DFT results

Ca2CuO3 (Immm, #71), uniaxial strain ∥ [001]: +0.5% | mBEEF | D(E) averaged from about 0.2 eV below to about 0.2 eV above EF: 0.116 states/eV per atom
GaAsO4 (I41/amd, #141) | HSE06 | computed minimum direct band gap: 3.733 eV
antiperovskite Ca3SnO (Pm-3m, #221), biaxially strained by +0.75% in the (111) plane | HSE06 | lowest Γ-point phonon frequency excluding acoustic modes (imaginary reported as negative): 109.7 cm⁻¹
luzonite (Cu3AsS4), uniaxial strain ∥ [100]: +1% | HSE03 (remark: doubtful) | computed bandgap: 0.94 eV; vs measured: unstrained Cu3AsS4 (I-42m): band gap = 1.2 eV
MgY2Te4 (R-3m, #166), lattice parameters set to MgBi2Te4 values | HSE06+D3 | ⟨dNN⟩: 2.966 Å | ⟨d⟩ from the Y site to its 6 NNs: 3.089 Å
Ca2BiSbO6 (R3, #146) | PBEsol | bulk elastic modulus: 122 GPa
HfFeNiSi2 (I-4m2, #119), uniaxial strain ∥ [001]: -2.4% | r²SCAN+SOC | computed bandgap: 0.00 eV
Na5InO4 (C2/m, #12) | MACE-MPA-0 (machine-learned potential) | isotropic shear modulus μ (Hill approximation): 22.72 GPa | Young's modulus E in the Hill approximation: 58.16 GPa | highest Gamma-point phonon wavenumber of the calculated cell: 480.1 cm⁻¹ | ν (Hill average): 0.280 | vL (polycrystal): 4.969 km/s | transverse sound velocity vt of the polycrystalline aggregate: 2.747 km/s
Al3P2As (I-4m2, #119), biaxially strained by +1.5% in the (001) plane | HSE06 | computed bandgap: 2.07 eV
Sn2GeC9 (P3m1) | SevenNet-l3i5 (machine-learned potential) | formation energy per atom: 0.90 eV per atom
Zn4SeTe3 (Amm2) | AM05 | mh* (harmonic average over directions): 0.190 m_e
K2AcLuSe4 (P2/m, #10) | r²SCAN+SOC | cell volume per atom: 31.3 Å³ per atom